First-principles data

With DFT-PBEsol, we obtain for Ti2InN in P63/mmc (-0.8% biaxial strain in the (10-10) plane) a volume of 13.9 Å³/atom.

With DFT (LDA), we obtain for C₄H₆Cl₁₀Si₄ in P-1, No. 2 (under 4 GPa) a volume of 14.2 Å³/atom. When C4H6Cl10Si4 (P-1) at ambient pressure is measured, the volume is 18.94 Å³/atom (293 K, diffraction).